Calculated properties

Calculations on CSe2 [#194] (at 4 GPa) with SCAN (remark: doubtful: it includes the strain energy of another functional's geometry) yield a relative enthalpy ΔH vs. the P42/mnm polymorph of 719.6 meV per atom.

Calculations on RbKLiP [#11] with GGA-PBEsol yield a cell volume per atom of 29 Å3/atom.

With HSEsol, we obtain for CaMnSb2 [#129] a net magnetization of 0.0 μB/atom.

With HSE, we obtain for PbSnS2 [#38] (+0.5% biaxial strain in the (001) plane) a calculated bandgap energy of 1.1 eV. Experimentally, unstrained PbSnS2 (Pnma) has an optical gap of 1.05 eV.

With B1WC, we obtain for Mg2SnS4 [I-42m] a calculated bandgap energy of 3.6 eV. In experiments on Mg2SnS4 (orthorhombic, Pnma), the band gap is 2.05 eV (approximate).

With r²SCAN, we obtain for CaBi3Fe3TiO12 [#146] (on the lattice of SrBi3Fe3TiO12) a largest on-site spin moment of 4.022 Bohr magnetons.

Calculations on AcCd2BiO6 [#146] (R3 order with 50% unlike pairs) with HSE yield a cell volume per atom of 15 Å3/atom.

Calculations on Sr2InBi5 [I4/mmm] (started as I4/mmm) with PET-MAD-S 1.6 (machine-learned potential) yield a cell volume per atom of 32 Å3/atom.

Calculations on Mg5SnSTeSe4 [#8] with GGA-PBEsol yield a cell volume per atom of 22 Å3/atom.

With GGA-PBEsol, we obtain for Ni5Al2In [Cmmm] a calculated bandgap energy of 0.0 eV.

With HSE, we obtain for ZrZn2Sb [#119] a calculated bandgap energy of 0.0 eV.

With SCAN, we obtain for BaRhIrSn2 [#119] (+2.4% biaxial strain in the (100) plane, other dimensions held) a calculated bandgap energy of 0.0 eV.

Calculations on TiRuBr6 [#162] (+0.5% biaxial strain in the (0001) plane) with r2SCAN+rVV10 yield a strain energy of 0.039 meV per atom and an average in-plane stress (tensile positive) of 0.152 GPa.

With SevenNet-0 (machine-learned potential), we obtain for MgHg4S2Se3 [#160] (-0.75% biaxial strain in the (0001) plane) a strain energy of 0.695 meV per atom and an average in-plane stress (tensile positive) of -0.526 GPa.

With GGA-PBEsol, we obtain for MgSiSe3 [#15] an E_form of -0.7 eV per atom.

Calculations on C5H7N11O6 [#2] (at 2 GPa) with rVV10 yield a cell volume per atom of 9 Å3/atom. As measured, C5H7N11O6 (P-1) at ambient pressure has a volume of 9.97 Å³/atom (150 K, diffraction).